DFT results

compound  space group  system  measured  functional  result
TaTiSi₂  P2₁/m  -  -  GGA-PBE  ρ 7.821 g/cc; mean nearest-neighbour distance 2.498 angstrom; lattice constant a 5.018 angstrom; unit cell dimension b 3.713 angstrom; cell parameter along the c axis 6.496 angstrom; conventional unit-cell parameter β 90.10 deg
SnCdSSe  R3m  -  -  r²SCAN  ρ 5.947 g/cc; mean nearest-neighbour distance 2.830 angstrom; lattice constant a 4.086 angstrom; cell parameter along the c axis 19.82 angstrom; Cd-site bond length averaged over the 6 nearest neighbours 2.819 angstrom
BaIn2SnO6  P4/mmm  -  -  GGA-PBEsol  ρ 6.786 g/cc; mean nearest-neighbour distance 2.226 angstrom; lattice constant a 4.152 angstrom; cell parameter along the c axis 8.257 angstrom; In-site bond length averaged over the 6 nearest neighbours 2.078 angstrom
ordered Ga₀.₅Sc₀.₅N  P-4m2  -  -  GGA-PBE  ρ 4.476 g/cc; mean nearest-neighbour distance 2.029 angstrom; lattice constant a 3.348 angstrom; cell parameter along the c axis 4.722 angstrom; Sc-site bond length averaged over the 4 nearest neighbours 2.090 angstrom
Ag2HN  R3m  -  -  r²SCAN  ρ 7.225 g/cc; mean nearest-neighbour distance 1.657 angstrom; lattice constant a 4.082 angstrom; cell parameter along the c axis 11.03 angstrom; average first-shell bond length around the Ag site 2.610 angstrom
Ta₂RuNiSi₂  R-3m  -  -  DFT-LDA  ρ 10.03 g/cc; mean nearest-neighbour distance 2.466 angstrom; lattice constant a 3.947 angstrom; cell parameter along the c axis 21.27 angstrom; Ta-site bond length averaged over the 7 nearest neighbours 2.642 angstrom
Ta₂Si₄C₅Ge  P3m1  -  -  rev-vdW-DF2  ρ 6.679 g/cc; mean nearest-neighbour distance 1.973 angstrom; lattice constant a 3.124 angstrom; cell parameter along the c axis 17.85 angstrom; average first-shell bond length around the Ta site 2.075 angstrom
Ge₂Si  Fm-3m  -  -  GGA-PBE  ρ 4.787 g/cc; mean nearest-neighbour distance 2.693 angstrom; lattice constant a 6.219 angstrom; Ge-site bond length averaged over the 4 nearest neighbours 2.693 angstrom
NaAg₂PS₄  I-42m  -  -  GGA-PBEsol  ρ 3.800 g/cc; mean nearest-neighbour distance 2.268 angstrom; lattice constant a 6.084 angstrom; cell parameter along the c axis 9.395 angstrom; Na-site bond length averaged over the 8 nearest neighbours 3.342 angstrom
Ag₂PbSbI  P3m1  -  -  rev-vdW-DF2  ρ 7.436 g/cc; mean nearest-neighbour distance 2.874 angstrom; lattice constant a 4.623 angstrom; cell parameter along the c axis 8.105 angstrom; Sb-site bond length averaged over the 7 nearest neighbours 2.923 angstrom
Heusler TiFe₂Sn  Fm-3m  -0.5% biaxial strain in the (001) plane  -  GGA-PBEsol  ρ 8.751 g/cc; mean nearest-neighbour distance 2.579 angstrom; minimum first-shell distance around Sn 2.579 angstrom; maximum first-shell bond length around tin 2.579 angstrom; out-of-plane strain normal to (001) 0.374 %
Ga₂Al₂N₃Sb  Pm  -  -  GGA-PBEsol  ρ 5.160 g/cc; mean nearest-neighbour distance 2.010 angstrom; lattice constant a 5.750 angstrom; unit cell dimension b 3.271 angstrom; cell parameter along the c axis 6.112 angstrom; conventional unit-cell parameter β 90.14 deg
MgZnSSe  R3m  -  -  GGA-PBEsol  ρ 3.709 g/cc; mean nearest-neighbour distance 2.406 angstrom; lattice constant a 3.981 angstrom; cell parameter along the c axis 78.56 angstrom; Mg-site bond length averaged over the 4 nearest neighbours 2.481 angstrom
WSTe  R3m  -  -  r2SCAN+D3(BJ)  ρ 8.974 g/cc; mean nearest-neighbour distance 2.521 angstrom; lattice constant a 3.344 angstrom; cell parameter along the c axis 19.68 angstrom; W-site bond length averaged over the 3 nearest neighbours 2.427 angstrom
BaMg₂Bi₂  P-3m1  -  density 5.95 g/cm³ (Al2CaSi2 type, X-ray density), a = 4.86, c = 8.22 Å (Al2CaSi2 type, X-ray diffraction)  GGA-PBE  ρ 5.732 g/cc; mean nearest-neighbour distance 3.105 angstrom; lattice constant a 4.922 angstrom; cell parameter along the c axis 8.340 angstrom; Bi-site bond length averaged over the 4 nearest neighbours 2.991 angstrom
Li₂GeWO₆  P4/m  -  -  GGA-PBEsol  ρ 6.027 g/cc; mean nearest-neighbour distance 1.976 angstrom; lattice constant a 5.162 angstrom; cell parameter along the c axis 3.787 angstrom; Ge-site bond length averaged over the 6 nearest neighbours 1.894 angstrom
thiospinel NiCo₂S₄  -  +0.75% biaxial strain in the (001) plane  -  GGA-PBEsol  ρ 5.163 g/cc; mean nearest-neighbour distance 2.165 angstrom; minimum first-shell distance around Ni 2.144 angstrom; maximum first-shell bond length around nickel 2.144 angstrom; out-of-plane strain normal to (001) -0.657 %
Zn₄SO₇  F-43m  -  -  DFT-LDA  ρ 5.011 g/cc; mean nearest-neighbour distance 1.757 angstrom; lattice constant a 8.131 angstrom; S-site bond length averaged over the 6 nearest neighbours 1.712 angstrom
NiPdGe  P4/nmm  -  density 9.74 g/cm³ (PbFCl type, X-ray density, X-ray diffraction), a = 3.595, c = 6.272 Å (PbFCl type, X-ray diffraction)  GGA-PBEsol  ρ 9.883 g/cc; mean nearest-neighbour distance 2.386 angstrom; lattice constant a 3.587 angstrom; cell parameter along the c axis 6.210 angstrom; Ni-site bond length averaged over the 12 nearest neighbours 2.586 angstrom
PbZn2PSb  P4mm  -  -  GGA-PBE  ρ 6.279 g/cc; mean nearest-neighbour distance 2.718 angstrom; lattice constant a 4.082 angstrom; cell parameter along the c axis 7.789 angstrom; Sb-site bond length averaged over the 4 nearest neighbours 2.721 angstrom
CsSi  Cmcm  -  -  GGA-PBEsol  ρ 3.679 g/cc; mean nearest-neighbour distance 3.005 angstrom; lattice constant a 5.565 angstrom; unit cell dimension b 13.35 angstrom; cell parameter along the c axis 3.912 angstrom; Si-site bond length averaged over the 2 nearest neighbours 2.335 angstrom
Bi₂PbTiO₆  Pmm2  -  -  GGA-PBEsol  ρ 7.593 g/cc; mean nearest-neighbour distance 2.066 angstrom; lattice constant a 3.657 angstrom; unit cell dimension b 7.709 angstrom; cell parameter along the c axis 5.966 angstrom; Ti-site bond length averaged over the 5 nearest neighbours 1.923 angstrom
BiCuTeO  P4/nmm  -  a = 4.042, c = 9.532 Å (powder XRD)  DFT-LDA  ρ 9.295 g/cc; mean nearest-neighbour distance 2.466 angstrom; lattice constant a 3.969 angstrom; cell parameter along the c axis 9.440 angstrom; Te-site bond length averaged over the 4 nearest neighbours 2.603 angstrom
Zn₆AlSb  R-3m  -  -  GGA-PBE  ρ 6.167 g/cc; mean nearest-neighbour distance 2.673 angstrom; lattice constant a 4.318 angstrom; cell parameter along the c axis 27.07 angstrom; Sb-site bond length averaged over the 8 nearest neighbours 2.912 angstrom
MgAu6Zn  P4/mmm  -  -  r²SCAN  ρ 15.55 g/cc; mean nearest-neighbour distance 2.866 angstrom; lattice constant a 4.112 angstrom; cell parameter along the c axis 8.031 angstrom; Au-site bond length averaged over the 12 nearest neighbours 2.885 angstrom
TiNbN2  P4/mmm  -  -  GGA-PBEsol  ρ 7.045 g/cc; mean nearest-neighbour distance 2.142 angstrom; lattice constant a 3.047 angstrom; cell parameter along the c axis 4.284 angstrom; Ti-site bond length averaged over the 6 nearest neighbours 2.151 angstrom
Mg₂MoN₂Br  P-6m2  -  -  GGA-PBEsol  ρ 5.063 g/cc; mean nearest-neighbour distance 2.207 angstrom; lattice constant a 3.115 angstrom; cell parameter along the c axis 9.856 angstrom; Br-site bond length averaged over the 2 nearest neighbours 2.509 angstrom
Li₂SnN₂  P-3m1  -  -  GGA-PBE  ρ 5.178 g/cc; mean nearest-neighbour distance 2.113 angstrom; lattice constant a 3.291 angstrom; cell parameter along the c axis 5.492 angstrom; Sn-site bond length averaged over the 6 nearest neighbours 2.274 angstrom
InAl3O6  R-3  R-3 order with 12% unlike pairs  -  GGA-PBE  ρ 4.935 g/cc; mean nearest-neighbour distance 1.904 angstrom; lattice constant a 4.984 angstrom; cell parameter along the c axis 27.38 angstrom
HfZrNbN₃  Imm2  -  -  GGA-PBEsol  ρ 9.988 g/cc; mean nearest-neighbour distance 2.213 angstrom; lattice constant a 3.158 angstrom; unit cell dimension b 4.464 angstrom; cell parameter along the c axis 9.542 angstrom; Zr-site bond length averaged over the 6 nearest neighbours 2.257 angstrom
TiMoSe₃Te  P3m1  -  -  PBE+D3(BJ)  ρ 6.621 g/cc; mean nearest-neighbour distance 2.573 angstrom; lattice constant a 3.416 angstrom; cell parameter along the c axis 12.62 angstrom; Ti-site bond length averaged over the 6 nearest neighbours 2.551 angstrom
AgPO₂  P4mm  -  -  PBE+D3(BJ)  ρ 5.804 g/cc; mean nearest-neighbour distance 1.947 angstrom; lattice constant a 3.247 angstrom; cell parameter along the c axis 4.635 angstrom; P-site bond length averaged over the 4 nearest neighbours 1.755 angstrom